Q: What does HSE06 give for MnBeZn2O4 [I-42m]?
A: The largest spin moment on one atom is 4.257 μB.

Q: What does r²SCAN give for ordered Ti2Mg0.25Cd0.75 [C2/m] (remark: doubtful: the average over energy may be far from the value at the Fermi level itself, and can even change the other way)?
A: The density of states within about 0.4 eV of the Fermi level is 0.656 states/eV per atom.

Task: estimate the r²SCAN result for GaAlInP3 [Cc].
Answer: volume 22.0 Å³/atom

Q: What does PBEsol give for Pt2KP2 [I4/mmm]?
A: The formation energy is -0.47 eV/atom.

Q: What does AM05 give for W2GaAlSc2O12 [P-3]?
A: The mean electron effective mass is 1.42 m_e.

Q: What does SG4 give for Sc2GeTe [P63/mmc]?
A: The volume is 22.4 Å³/atom.

Task: estimate the HSE06 result for Ge2Te5 [C2/m] (fixed Sn2Te5 cell).
Answer: calculated smallest direct gap 1.117 eV

Q: What does SG4 give for Mg3ZnS2Se2 [C2] (remark: doubtful: it includes the strain energy of another functional's geometry)?
A: The energy of mixing from Mg2SSe and Zn2SSe in the I-42d structure is 8.626 meV/atom.

Q: What does HSE06 give for TiSc [P-3m1] (superlattice with a 2 + 2 repeat)?
A: The calculated band gap is 0.00 eV.

Q: What does PBEsol give for Ti2As [P-62m]?
A: The calculated band gap is 0.00 eV.

Task: estimate the HSE06 result for Al3Cu2Ru [P4/mmm].
Answer: calculated band gap 0.00 eV

Task: estimate the PBEsol result for HgMgGe2As4 [I-4] (+2.4% strain applied along the [001] axis).
Answer: lowest optical phonon at the zone centre (negative if imaginary) 37.85 cm⁻¹

Q: What does PBEsol give for CaLiTeI [R3m] (remark: doubtful: two programs disagree under PBEsol)?
A: The hole mass (harmonic mean over directions) is 4.276 m_e.

Task: estimate the HISS+SOC result for Pb2CdSe3 [P-3m1].
Answer: calculated smallest direct gap 0.764 eV and hole mass (harmonic mean over directions) 0.262 m_e

Q: What does vdW-DF2 give for Ti2NbTe2 [I4/mmm]?
A: The formation energy is -0.43 eV/atom.

Task: estimate the rigid-ion Morse (force field) result for SrZrO3 [Pnma] (+2% biaxial strain in the (001) plane).
Answer: energy relative to the unstrained cell 9.935 meV/atom and mean in-plane stress, positive in tension 5.567 GPa

Task: estimate the PBEsol result for Zn2CdMgSe3S [Cm].
Answer: hole mass (harmonic mean over directions) 0.322 m_e, shear modulus (Hill average) 21.24 GPa, Young's modulus (Hill average) 56.90 GPa, highest zone-centre vibration of the computed cell 337.7 cm⁻¹, energy of mixing from MgCdZn2Se4 and MgCdZn2S4 in the I-42m structure 3.527 meV/atom and Poisson's ratio (Hill average) 0.340

Q: What does r²SCAN give for InNdOSe2 [P4/nmm]?
A: The volume is 22.1 Å³/atom.

Task: estimate the HSE06 result for CdLi2SiSe3Te [Cm].
Answer: mean distance from Li to its 4 nearest neighbours 2.581 Å

Q: What does r²SCAN give for Al2CuAg [Pmm2]?
A: The electron-phonon coupling constant λ is 0.218 and the electrons' mean free path at 300 K is 24.16 nm.

Q: What does r²SCAN give for NbSiP [P4/nmm]?
A: The density of states within about 0.2 eV of the Fermi level is 0.218 states/eV per atom.

Q: What does PET-OMat-S (machine-learned potential) give for ZnHg2Mg2Te5 [R3m]?
A: The shear modulus (Hill average) is 13.27 GPa, the Young's modulus (Hill average) is 35.29 GPa, the elastic constant C11 is 55.88 GPa, the elastic constant C12 is 25.80 GPa, the elastic constant C13 is 21.90 GPa and the elastic constant C33 is 60.46 GPa.

Task: estimate the r²SCAN result for Zn3YP3 [P6_3/mmc].
Answer: volume 19.3 Å³/atom

Task: estimate the r²SCAN result for rocksalt tantalum monocarbide (+1.5% strain applied along the [110] axis).
Answer: density of states within about 0.2 eV of the Fermi level 0.303 states/eV per atom, mean Fermi velocity 9.853 10⁵ m/s, Drude plasma energy (mean over directions) 8.386 eV, resistivity times mean free path, ρλ (mean over directions) 7.055 10⁻¹⁶ Ω m², energy relative to the unstrained cell 3.465 meV/atom and uniaxial stress, positive in tension 6.936 GPa
When unstrained TaC (Fm-3m) is measured, the plasma energy is 7.9 eV (fit to optical phase data).